DFT results

We ran r²SCAN on delafossite CuAlO2 [R-3m] (biaxially strained by +3% in the (10-10) plane, cell otherwise fixed) and found that its wavenumber of the lowest-lying optical phonon at the Brillouin zone centre (negative if imaginary) is 159.5 cm⁻¹, its ⟨ε_∞⟩ is 5.201 and its directionally averaged long-wavelength refractive index is 2.281. As measured, unstrained CuAlO2 (R-3m) has an electronic permittivity of 3.6 (single crystal, along c, refractive index from interference fringes).